First-principles data

1. trigonal Al5Ag [P-3m1, No. 164]: EAM (force field) wavenumber of the lowest-lying optical phonon at the Brillouin zone centre (negative if imaginary) 50.19 cm^-1
2. orthorhombic BiIrS(100) surface [Pca21, No. 29], 12.3 Å thin film: HSE06 ionization potential (IP) 4.87 eV
3. tetragonal SnHfSc(100) surface [P4/nmm, No. 129], 12.5 Å thin film: PET-OMat-S (machine-learned potential) surface energy γ 1.46 J m⁻²
4. tetragonal CuPdBaSb2(100) surface [P4/nmm, No. 129], 9.3 Å thin film: r2SCAN electronic density of states near the Fermi level (within about 0.2 eV) 0.403 states/eV per atom
5. SrTcO3 [Imma], neutral H interstitial, 30-atom cell: TASK electronic density of states near the Fermi level (within about 0.4 eV) 0.548 states/eV per atom
6. rhombohedral Ag6AsPS6 [R3, No. 146]: PBEsol cell volume per atom 20.3 A^3/atom
7. tetragonal In2YBa(110) surface [P4/mmm, No. 123], 13.8 Å thin film: LDA (remark: doubtful: it includes the strain energy of another functional's geometry) surface energy γ 0.79 J m⁻²
8. monoclinic Co8BC3 [C2/m, No. 12]: PBEsol (remark: doubtful: it relaxed to a cell whose proportions differ from the given one's by over 8%) bulk modulus 279 GPa
9. hexagonal CmCl3(0001) surface [P63/m, No. 176], 6.2 Å thin film: PBEsol surface energy γ 0.44 J m⁻²
10. orthorhombic AlGa2Sr(110) surface [Pnma, No. 62], 9.1 Å thin film: LDA workfunction 3.68 eV
11. rhombohedral GaNiRh2Sc4(10-10) surface [R-3m, No. 166], 3.9 Å thin film: r2SCAN surface energy γ 1.58 J m⁻²
12. monoclinic Sn3O4 [P21/c, No. 14], Pd_Sn defect (6-fold site), 1 of 12 replaced: HSE12s calculated largest gap near E_F 1.475 eV, calculated energy gap between occupied and unoccupied states 1.475 eV [experimental value: Sn3O4 (P21/c): band gap = 2.46 eV (powder, nanostructure, UV-vis diffuse reflectance)]